NiRh4Al5 in P4/m by PET-OMat-S (machine-learned potential) -> E_form -1.0 eV/atom
wolframite-type InNbO4 by PET-OMAD-S (machine-learned potential) -> volume per atom 12 Å^3/atom; vs expt.: volume = 11.96 Å³/atom (diffraction)